Formula	Space group	Case	expt.	Theory	Remark	Calculated VBM–CBM gap [eV]
PtLi2O3	C2/m	-	band gap 2.3 eV (UV-visible reflectance)	HSE06	-	3.74
Sr4Ca2SnGeTe8	C2/m	-	-	HSE06	-	2.20
In2Ti	Cmmm	-	-	HSE06	-	0.00
AlGa3P3Sb	R3m	(11-20) face, 4.0 Å film	-	mBEEF	-	2.13
Mo3Ta	Fm-3m	(110) face, 8.9 Å film	-	r2SCAN	-	0.00
MgLaZnIn	F-43m	(110) surface, 5.1 Å film	-	r2SCAN+SOC	-	0.00
IrTi2Ge2	C2/m	(100) face, 8.7 Å film	-	HSE06	-	0.00
luberoite (Pt5Se4)	-	-	-	HSE06	-	0.00
RuPtAl4	R-3m	-	-	r2SCAN	-	0.00
Sn3Zr2S7Se3	Cm	2D form, 1 layer	-	HISS	-	1.93
SnSe	P21/m	2D form, 2 layers	SnSe (alpha phase monolayer, staggered black-phosphorus type, Pnma): band gap 2.12 eV (monolayer, film, 4.2 K, scanning tunneling spectroscopy)	HSE06	doubtful: the cells may differ in a second way, such as a distortion that only some of them made, so their differences needn't come from the stated change	1.35
YGe2NbO6	Amm2	-	-	r2SCAN+D3(BJ)-ATM	-	3.40